- ordered NbAs0.25P0.75 (space group Pmm2), (001) in-plane biaxial strain of -3%: r²SCAN wavenumber of the lowest-lying optical phonon at the Brillouin zone centre (negative if imaginary) 82.52 cm⁻¹
- ordered Mg0.2Hg0.8S0.2Se0.8 (space group R3m): PBEsol0 calculated Eg (direct) 0.843 eV
- RbSbTe2 (space group R-3m): HSE calculated bandgap energy 1.14 eV
- ScTaO4 (space group I41/amd): r²SCAN formation energy -3.29 eV per atom
- BrFrI2Rb2 (space group Cm): GGA-PBEsol electron band mass 0.33 m₀
- CdZnSe2 (space group I-42d): r2SCAN+SOC formation energy -0.80 eV per atom
- AlPSi (space group R3m): GGA-PBEsol formation energy -0.33 eV per atom
- Cu3Zn (space group I4/mmm): vdW-DF3-opt2 cell volume per atom 11.9 Å3/atom
- ordered Ca2PCl0.5Br0.5 (space group P2/m): WC hole eff. mass (directional harmonic avg.) 0.699 m₀
- BeHgS2Se2Zn2 (space group P2): r²SCAN wavenumber of the lowest-lying optical phonon at the Brillouin zone centre (negative if imaginary) 47.51 cm⁻¹
- Sc2ZnGeO6 (space group R3): rigid-ion Morse (force field) wavenumber of the lowest-lying optical phonon at the Brillouin zone centre (negative if imaginary) 141.5 cm⁻¹
- At3Ga2 (space group I4_1/amd), (110) in-plane biaxial strain of -0.75%: GGA-PBEsol E_strain 0.418 meV/atom, direction-averaged in-plane stress σip (positive for tension) -0.262 GPa
- SrCaF4 (space group P4/mmm): SCAN+rVV10 cell volume per atom 14.6 Å3/atom
- double perovskite Ba2HoO6Sb: GGA-PBEsol (remark: not the ground state) unit-cell parameter a 8.393 Å, density ρ 7.385 g cm⁻³, ⟨dNN⟩ 2.210 Å, min. O–1NN distance 1.994 Å, longest O–X distance (X = first-shell neighbor) 2.202 Å [lab value: a = 8.412 Å (neutron powder diffraction)]
- NbSi2Ta2 (space group P4/mbm): PET-OMAD-S (machine-learned potential) wavenumber of the lowest-lying optical phonon at the Brillouin zone centre (negative if imaginary) 82.88 cm⁻¹
- WMoO6 (space group R3m), -1% uniaxial strain along [0001]: r²SCAN cell volume per atom 14.0 Å3/atom
- As3La6PSe2 (space group C2): optB88-vdW (remark: doubtful: it includes the strain energy of another functional's geometry) excess enthalpy over a mechanical mixture of Immm La3As2Se and Immm La3P2Se 1.236 meV/atom
- AlInMgO4 (space group R3m), +2% uniaxial deformation along [0001]: HSE calculated bandgap energy 4.22 eV
- ordered Cs0.25K0.25Rb0.5LiTe (space group I4mm): evGW0@r2SCAN calculated bandgap energy 4.01 eV
- tetragonal barium tungstate, (001) in-plane biaxial strain of +3%: HSE calculated Eg (direct) 6.307 eV
- MoNi4 (space group I4/m), -1.5% biaxial strain in the (001) plane: HSE calculated bandgap energy 0.00 eV [lab value: unstrained MoNi4 (I4/m): band gap = 0 eV (metallic, no gap)]
- InB3N3P (space group R3m): HSE calculated Eg (direct) 1.188 eV
- ZrMoNiSi3 (space group Amm2): MACE-MPA-0 (machine-learned potential) cell volume per atom 14.9 Å3/atom
- BeHgS4Zn2 (space group I-42m): r2SCAN+D3(BJ) wavenumber of the lowest-lying optical phonon at the Brillouin zone centre (negative if imaginary) 60.57 cm⁻¹, average high-frequency dielectric constant 6.051, long-wavelength index of refraction (isotropic average) 2.460, birefringence (ne − no) -0.102
- K2PbSe2O8 (space group R-3m): GGA-PBEsol cell volume per atom 15.2 Å3/atom
- LaBiFeAlO6 (space group R3): MACE-MPA-0 (machine-learned potential) (remark: not the ground state) arithmetic mean of the Voigt and Reuss shear moduli 65.67 GPa, E_Hill 169.8 GPa, elastic stiffness coefficient c11 250.1 GPa, elastic stiffness coefficient c12 122.2 GPa, elastic stiffness coefficient c13 68.33 GPa, elastic stiffness coefficient c33 225.8 GPa
- lanthanum yttrium oxide (LaYO3) (space group P-6m2): HSE cell volume per atom 20.5 Å3/atom
- GeN8Sc6Zn (space group P-42m): GGA-PBEsol elastic stiffness coefficient c33 172.0 GPa, elastic stiffness coefficient c44 63.34 GPa, Poisson's ratio from the Hill-averaged bulk and shear moduli 0.368, longitudinal acoustic velocity (polycrystalline average) 7.186 km/s, transverse acoustic velocity vT in polycrystalline form 3.286 km/s, Debye temperature (elastic) 463.0 K
- Al8Cu3Ir (space group P422): GGA-PBEsol electronic density of states near the Fermi level (within about 0.4 eV) 0.378 states/eV per atom, arithmetic mean of the Voigt and Reuss shear moduli 46.09 GPa, E_Hill 122.4 GPa, highest Γ-point phonon frequency of the simulation cell 341.7 cm⁻¹, Poisson's ratio from the Hill-averaged bulk and shear moduli 0.328, longitudinal acoustic velocity (polycrystalline average) 5.674 km/s
- ordered Ba0.5Sr0.5MgSi0.25Ge0.75 (space group I4mm): r²SCAN density ρ 3.995 g cm⁻³, ⟨dNN⟩ 3.009 Å, unit-cell parameter a 6.521 Å, lattice parameter c 15.50 Å, average distance from Si to its 4 nearest neighbors 2.799 Å, average distance from Ge to its 4 nearest neighbors 2.834 Å
- IrRh3 (space group Pmmm): GGA-PBEsol ρ(300 K) 5.6 μΩ cm
- ordered TlGaSe1.5Te0.5 (space group R3m), (0001) in-plane biaxial strain of +0.8%: r2SCAN+D3(BJ) E_strain 0.940 meV/atom, direction-averaged in-plane stress σip (positive for tension) 0.636 GPa